Computed values

Compound  Symmetry  Case  Method  Remark  Result  measured
rhombohedral Al1 Ga2 O6 Sc1  R3, No. 146  -  SevenNet-l3i5 (machine-learned potential)  -  c44 75.57 GPa; Poisson's ratio (Hill) 0.308; longitudinal acoustic velocity (polycrystalline average) 7.787 km/s; transverse elastic wave velocity in the polycrystal 4.105 km/s; elastic-constant Debye temperature TD 629.6 K  -
LiNbO3  C2/m  -  PBEsol  -  E − E(R-3) 23.74 meV per atom  -
ZrO2  P42/nmc  -  GW (G₀W₀@LDA)  -  computed Eg 5.77 eV  band gap 5.8 eV (tetragonal)
trigonal Cd1 Pb1 S2  P3m1, No. 156  under 4 GPa pressure  PBE  -  cell volume per atom 28.1 Å3/atom  -
TiVSe2Te2  -  sheet, -1% biaxial strain in its plane  PET-OMat-S (machine-learned potential)  -  energy relative to the unstrained structure 1.441 meV per atom; avg. in-plane σ2D (tension > 0) -0.641 N/m  -
CuAu-type InGaAs2  -  -  PET-OMat-S (machine-learned potential)  -  c44 37.93 GPa  -
moissanite-6H (SiC)  -  -  MEAM (force field)  -  E − E(R3m) -0.70 meV per atom  -
monoclinic Co1 Ni1 Si4  C2/m, No. 12  uniaxial [001] strain of +3%, laterally clamped  PET-MAD-S 1.6 (machine-learned potential)  -  energy relative to the unstrained structure 9.315 meV per atom; axial stress under uniaxial loading (tensile positive) 7.711 GPa  -
monoclinic Hf1 O4 Zr1  P2_1, No. 4  -  PBEsol  -  cell volume per atom 11.1 Å3/atom  -
tetragonal Al1 Co1 Ru1 Ta1  P4mm, No. 99  under 6 GPa pressure  PBEsol  without LO-TO splitting  maximum zone-center phonon frequency (no LO-TO splitting) 390 1/cm  -
trigonal Al3 C4 Ta3  P-3m1, No. 164  under 5 GPa pressure  PBEsol  -  cell volume per atom 12.2 Å3/atom  -
rock-salt ScN  Fm-3m, No. 225  -  r2SCAN  -  cell volume per atom 11.5 Å3/atom  volume 11.46 Å³/atom (diffraction)
trigonal C1 O8 Si3  P3m1, No. 156  -  PBE  -  E_f -2.19 eV per atom  -
tetragonal Ag1 Li1 O1  I4/mmm, No. 139  initialized in the I4/mmm phase  SevenNet-0 (machine-learned potential)  -  E_f -1.04 eV per atom  -
MnHfO3  R3c  +0.75% biaxial strain in the (0001) plane  PBE  -  maximum local spin moment 4.381 Bohr magnetons; energy relative to the unstrained structure 1.133 meV per atom; average in-plane normal stress (+ tensile, − compressive) 2.187 GPa  -
stannite-type Cu2FeSnSe4  -  -  PBEsol  -  near-Fermi-level density of states (DOS, window half-width ≈ 0.4 eV) 0.413 states/eV per atom; maximum local spin moment 2.908 Bohr magnetons  -
L11 PtCu  -  biaxially strained by +2% in the (0001) plane  PBE  -  a-axis length 2.791 Å; cell length c 12.78 Å; density ρ 14.95 g/cc; mean nearest-neighbour distance 2.671 Å; shortest center-to-vertex distance in the Pt coordination polyhedron 2.671 Å; d_max from Pt to its first coordination shell 2.791 Å  unstrained PtCu (L1_1 (rhombohedral, ordered), R-3m): a = 2.7, c = 12.9 Å; unstrained PtCu (rhombohedral mineral, R-3m): density 15.63 g/cm³ (calculated from X-ray cell)
CuPTe2  R3m  at 4 GPa  PBE  -  a-axis length 3.617 Å; cell length c 22.17 Å; density ρ 6.934 g/cc; mean nearest-neighbour distance 2.583 Å; ⟨dNN⟩ (P site, 7-fold coordination) 2.654 Å  -
monoclinic Cr1 Mo1 Si2  P2_1, No. 4  -2.4% (001) biaxial strain, out-of-plane dimension fixed  r2SCAN  doubtful  maximum local spin moment 1.677 Bohr magnetons  -
orthorhombic Al1 As1 In1 N1  Pmm2, No. 25  -  optB88-vdW  -  cell volume per atom 19.2 Å3/atom  -
trigonal Ge3 Sn1  P-3m1, No. 164  biaxially strained by +0.8% in the (0001) plane  PBEsol  without LO-TO splitting  maximum zone-center phonon frequency (no LO-TO splitting) 252 1/cm  -
L10 NiFe  -  -  PBE  -  c12 57.34 GPa; c13 141.9 GPa; c33 290.5 GPa; c44 122.0 GPa; maximum local spin moment 2.652 Bohr magnetons; Poisson's ratio (Hill) 0.294  Fe0.5Ni0.5 (alloy, Fm-3m): ordered moment 2.6 μB (for Fe, neutron diffraction and magnetometry)
alpha-BeSO4  -  -3% [110] uniaxial strain  PBE+D3(BJ)  -  energy relative to the unstrained structure 2.124 meV per atom; axial stress under uniaxial loading (tensile positive) -1.667 GPa  -
orthorhombic Br3 Cs2 I3 Nb2  Amm2, No. 38  biaxially strained by +0.5% in the (001) plane  PBE  -  computed min. direct gap 0.923 eV  -
SrZn2N2  P-3m1  -  r2SCAN  -  orientationally averaged effective hole mass (harmonic average) 0.282 mₑ  -
trigonal Al2 As1 Sb1  P3m1, No. 156  biaxially strained by -2% in the (0001) plane  PBEsol  -  energy relative to the unstrained structure 9.069 meV per atom; average in-plane normal stress (+ tensile, − compressive) -2.835 GPa  -
cubic Al1 B3 N4  P-43m, No. 215  -  GFN1-xTB (tight binding)  -  computed Eg 5.23 eV  -
rhombohedral Cd2 S1 Se1  R-3m, No. 166  -  MACE-MPA-0 (machine-learned potential)  -  cell volume per atom 22.3 Å3/atom  -
hexagonal B2 Mn1  P6/mmm, No. 191  -  r2SCAN  -  near-Fermi-level density of states (DOS, window half-width ≈ 0.4 eV) 0.140 states/eV per atom; maximum local spin moment 2.806 Bohr magnetons  ordered moment 2.6 μB (powder, for Mn, neutron diffraction)
monoclinic Cu3 P1 S2 Se2  C2, No. 5  +6.75% shear deformation between [100] and [010]  HSE06+D4  -  computed min. direct gap 1.430 eV  -
Ca5ZnO6  P2/m  -  PET-OMat-S (machine-learned potential)  -  cell volume per atom 13.5 Å3/atom  -
Ga2GeSiO7  Cm  -  PBEsol  -  cell volume per atom 11.0 Å3/atom  -